Calculated properties

Calculations on Zn8Rh4Sr [I4/mmm] with r2SCAN yield a shear elastic modulus of 49 GPa and a Young's modulus E of 130 GPa.
Calculations on MnRuAs2 [Pmn21] with r2SCAN yield a bulk modulus B of 119 GPa.
With r2SCAN, we obtain for the (201) surface of Mo17OsN36 [Cm] (remark: may be polar) a surface energy of 2.12 J m-2.
Calculations on the (120) surface of La5B4N9 [Pbcm] with r2SCAN yield a surface energy of 1.27 J m-2.
With an optimally tuned hybrid (PBE-based, with a spin-orbit correction), we obtain for MgCu2SiSeS3 [Pmn2_1] an offset of the lowest direct gap above the band gap, calculated with the optimally tuned hybrid of 0.04 eV.
Calculations on Cs24Cr7MoO28 [P1] with r²SCAN+U yield a density ρ of 4.80 g/cc and a formation energy ΔEcp relative to the most competing phases of 11 meV atom⁻¹.
With r2SCAN, we obtain for AlB2-type zirconium boride [P6/mmm] a shear elastic modulus of 238 GPa and a Young's modulus E of 538 GPa. When ZrB2 (P6/mmm) is measured, the shear modulus is 221 GPa and the Young's modulus is 490 GPa (ceramic, >95% dense).
Calculations on the (0001) surface of CuGeAsTe [R3m] with the study of adsorption in BEEF-vdW (on RPBE's structures) yield a BEEF-vdW uncertainty in the adsorption energy of COOH of 0.20 eV, a BEEF-vdW ensemble standard deviation of E_ads(COOH) − E_ads(HCOO) of 0.28 eV and a BEEF-vdW uncertainty in the adsorption energy of HCOO of 0.35 eV.
Calculations on Fe2Co5Si [P4/mmm] with r2SCAN yield an average volume per atom of 11.1 Å^3/atom.
With HSE06, we obtain for UK4O5 [P-1] an E_f of -2.36 eV atom⁻¹.
Calculations on HfZnN2 [P3m1] with r²SCAN+rVV10 yield a bulk modulus B of 205 GPa.
Calculations on PdNb3 [Cmmm] with r2SCAN yield a crystal elongation from the Wulff construction of 1, an equilibrium crystal shape (ECS) flatness of 1.14, a percentage of total facet area from the dominant form in the equilibrium morphology of 35 %, an average surface energy γ_avg of the Wulff particle of 2.206 J m-2, an E_f of a 5 nm nanoparticle of 0.124 eV atom⁻¹ and a sphericity Ψ of the equilibrium particle shape of 0.95.
With r2SCAN, we obtain for Rh7Pt3 [C2/m] an average volume per atom of 14.2 Å^3/atom.
With r2SCAN, we obtain for double perovskite IrCaSr2O6 a maximum local magnetic moment of 1.17 μ_B, a μ0M of 0.00 T and an energy change from FM to the most stable non-FM ordering of -42 meV per magnetic atom. In experiments on IrCaSr2O6 (P21/c), the ordered moment is 1.33 μB (for Ir, by neutron diffraction).
Calculations on the (02-21) surface of Zr2Zn3Al [R-3m] with r2SCAN yield a surface energy of 1.76 J m-2.
With r²SCAN+rVV10, we obtain for In2Se5 [C2/m] (element: In) a principal EFG component Vzz at In of -10.87 10²¹ V/m², a field-gradient asymmetry (Vxx − Vyy)/Vzz at the In nucleus of 0.42, a CQ(¹¹⁵In) of 202.8 MHz and a highest ¹¹⁵In NQR frequency of 33.3 MHz.